Computed values

formula	symmetry	theory	remark	formation energy from the elements [eV atom⁻¹]	measured
Hf$_{4}$Fe$_{2}$PdPtSb$_{4}$	I-4	r²SCAN	-	-0.69	-
Mg$_{3}$RhCu$_{2}$In$_{3}$	P-62m	HSE	doubtful: it includes the strain energy of another functional's geometry	-0.24	-
LaMoO$_{4}$	I4$_{1}$/amd	GGA-PBEsol	-	-2.61	-
Zr$_{3}$ON	R3c	SCAN	doubtful: it includes the strain energy of another functional's geometry	-2.01	-
In$_{5}$AsSb$_{4}$	Imm2	GGA-PBEsol	-	-0.09	-
SrCaWO5	P1	LAK	doubtful: it includes the strain energy of another functional's geometry	-2.95	-
ZrTiVN$_{4}$	Cmc2$_{1}$	r²SCAN	-	-1.53	-
Hf$_{3}$TiNi$_{4}$Ga$_{2}$Bi$_{2}$	C2	r²SCAN	-	-0.52	-
GdBiO$_{3}$	Cm	rMS-RPBEl	doubtful: it includes the strain energy of another functional's geometry	-2.12	-
Ni2ZnSn3Pb	Cm	HSE	-	-0.11	-
GeS2	Fdd2	PBEsol+D3(BJ)	doubtful: it includes the strain energy of another functional's geometry	-0.41	GeS2 (phase not stated): formation enthalpy -125.4 kJ/mol (298 K)
HfV3N4	Pm-3m	r²SCAN	-	-1.27	-
Mg$_{2}$Mo$_{3}$O$_{8}$	P6$_{3}$mc	DFT-LDA	doubtful: it includes the strain energy of another functional's geometry	-2.60	-
YF3	P-3c1	GGA-PBEsol	-	-4.13	YF3 (Pnma): formation enthalpy -1718 kJ/mol, or -4.451 eV/atom (298.15 K, calorimetry)
TiTaC	P3m1	WC	doubtful: it includes the strain energy of another functional's geometry	-0.64	-
SrAu$_{2}$ZnSn	I-4m2	r²SCAN+SOC	doubtful: it includes the strain energy of another functional's geometry	-0.57	-
Ca$_{4}$Ga$_{2}$Al	R-3m	GGA-PBEsol	-	-0.29	-
CaY$_{5}$Se$_{6}$	C2/m	BEEF-vdW	doubtful: it includes the strain energy of another functional's geometry	-1.78	-
ZrTiI$_{4}$	Cm	r²SCAN+D3(BJ)-ATM+SOC	doubtful: it includes the strain energy of another functional's geometry	-1.16	-
rock-salt SrS	Fm-3m	PET-OMat-S (machine-learned potential)	-	-2.16	formation enthalpy -452.7 kJ/mol (cubic, 298 K)
Y$_{2}$GeAs	Cmcm	GGA-PBEsol	-	-1.27	-
PtAg	P-3m1	GGA-PBEsol	-	0.01	-
MgAlGaHfO6	R3	r²SCAN	-	-3.09	-
CaMg$_{5}$Sn$_{6}$	C2/m	optPBE-vdW	doubtful: it includes the strain energy of another functional's geometry	-0.20	-
Ba3CaTe3Se	Amm2	r²SCAN	-	-2.09	-
Co$_{3}$Pd	P6$_{3}$/mmc	MACE-MPA-0 (machine-learned potential)	-	0.05	-
Mg$_{5}$Se$_{3}$STe	Cm	PET-OMAD-S (machine-learned potential)	-	-1.19	-
ZrPdIn$_{5}$	P4/mmm	r²SCAN+SOC	doubtful: it includes the strain energy of another functional's geometry	-0.35	-
Ca$_{2}$Co$_{2}$CuO$_{5}$	Amm2	GGA-PBEsol	doubtful	-1.66	-
Ag$_{2}$GeS$_{2}$Te	Cmc2$_{1}$	HSE	-	-0.25	-
TiNb$_{2}$Ga$_{2}$	P4/mbm	r²SCAN+SOC	doubtful: it includes the strain energy of another functional's geometry	-0.45	-
Sn$_{2}$PtS$_{6}$	C2/m	mBEEF	doubtful: it includes the strain energy of another functional's geometry	-0.42	-